Formula	Symmetry	Case	lab value	Functional	Remark	Result
BaAl2Si2	P-3m1	-	BaAl2Si2 (Pnma): volume = 23.17 Å³/atom (90 K, diffraction)	DFT (LDA)	-	cell volume per atom 23.2 Å³ per atom
Sr3AsBi	Pmmn	-	-	SCAN+rVV10	-	heat of formation -1.17 eV/atom
SrAs3	C2/m	-	-	r2SCANh	-	calculated band gap 0.99 eV
Sc2SnSiO7	Cm, monoclinic	-	-	DFT (PBEsol)	-	electron band mass 0.61 m0
Sc3Bi2AgSe8	R3m, rhombohedral	-	-	DFT (r2SCAN)	-	heat of formation -1.20 eV/atom
Ba3Mg2Cu2P4	P-3m1	-	-	WC	-	heat of formation -0.89 eV/atom
KAuS2	Pmmm, orthorhombic	-	-	TPSS	-	heat of formation -0.53 eV/atom
Hf3BN2	Immm, orthorhombic	-2.25% (001) biaxial strain, out-of-plane dimension fixed	-	CHGNet 0.3.0 (machine-learned potential)	-	min. optical phonon freq. at Γ (imag. as negative) 94.54 cm-1
ScAu5	F-43m, cubic	-	-	DFT (r2SCAN)	-	density 15.18 g/cc; mean nearest-neighbour distance 2.865 Å; lattice constant a 7.667 Å; mean first-shell distance at the Au site 2.912 Å
K5AuO2S	P4/mmm, tetragonal	-	-	DFT (PBEsol)	-	heat of formation -1.06 eV/atom
In3Zn	Pm-3m, cubic	-	-	DFT (LDA)	without LO-TO splitting	highest Γ-point phonon frequency 131 cm-1
ordered InP0.4Sb0.6	R3m, rhombohedral	-	-	hybrid DFT (HSE06)	-	cell volume per atom 31.2 Å³ per atom
RbCl2F	P4/mmm	+1% uniaxial strain along [100], other dimensions held	-	DFT (LDA)	-	E_strain 0.008 meV per atom; uniaxial stress (tension positive) 0.371 GPa
Mn4InAl	Cmmm	-	-	DFT (r2SCAN)	-	cell volume per atom 12.6 Å³ per atom
NbVAl6	P4/mmm, tetragonal	-	-	DFT (PBEsol)	-	heat of formation -0.35 eV/atom
L12 NbIr3	-	+2.25% (001) biaxial strain	-	DFT (PBEsol)	without LO-TO splitting	highest Γ-point phonon frequency 164 cm-1